Calculated properties

* BiMn (P6$_3$/mmc), at 1.5 GPa: LDA volume per atom 20.0 Å3/atom [lab value: BiMn (P63/mmc) at ambient pressure: volume 24.50 Å³/atom (diffraction)]
* SiO2 (I41/amd): LDA (remark: doubtful: it includes the strain energy of another functional's geometry) relative total energy (Cm phase taken as zero) 40.30 meV atom⁻¹